Q: What does DFT-r2SCAN give for HfZr2O in No. 15?
A: The total magnetic moment per atom is 0.0 μB per atom.

Q: What does r2SCAN+rVV10 give for Ge2TeSe in No. 160?
A: The total magnetic moment per atom is 0.0 μB per atom.

Q: What does DFT-HSE06 give for theta-Al2O3?
A: The total magnetic moment per atom is 0.0 μB per atom.

Q: What does DFT-r2SCAN give for CaAgIn4 in Cmcm?
A: The total magnetic moment per atom is 0.0 μB per atom.

Task: estimate the DFT-HSE06 result for Cu2BeGeSe4 in I-42m.
Answer: total magnetic moment per atom 0.0 μB per atom

Task: estimate the DFT-r2SCAN result for Pt2Au in No. 164.
Answer: total magnetic moment per atom 0.0 μB per atom

Task: estimate the r2SCAN+U result for NiTeO4 in No. 13.
Answer: total magnetic moment per atom 0.0 μB per atom

Q: What does r2SCAN+rVV10 give for BiTe in No. 225?
A: The total magnetic moment per atom is 0.0 μB per atom.

Q: What does DFT-r2SCAN give for Ni4Ta2O9 in No. 165?
A: The total magnetic moment per atom is 0.0 μB per atom.

Task: estimate the DFT-HSE06 result for Mg3WO6 in No. 14.
Answer: total magnetic moment per atom 0.0 μB per atom

Q: What does DFT-r2SCAN give for BaNi10P6 in No. 64?
A: The total magnetic moment per atom is 0.0 μB per atom.

Task: estimate the vdW-DF-cx result for Y3S4 in No. 160.
Answer: total magnetic moment per atom 0.0 μB per atom

Task: estimate the DFT-r2SCAN result for calcite-type VBO3 in R-3c.
Answer: total magnetic moment per atom 0.4 μB per atom
In the lab, it shows a saturation moment per atom of 0.362 μB (single crystal, static magnetisation).

Q: What does DFT-r2SCAN give for Zr5Al2C3 in No. 166?
A: The total magnetic moment per atom is 0.0 μB per atom.

Task: estimate the r2SCAN+rVV10 result for Ag2HgSe2 in No. 14.
Answer: total magnetic moment per atom 0.0 μB per atom

Task: estimate the DFT-r2SCAN result for BiRhSe in No. 198.
Answer: total magnetic moment per atom 0.0 μB per atom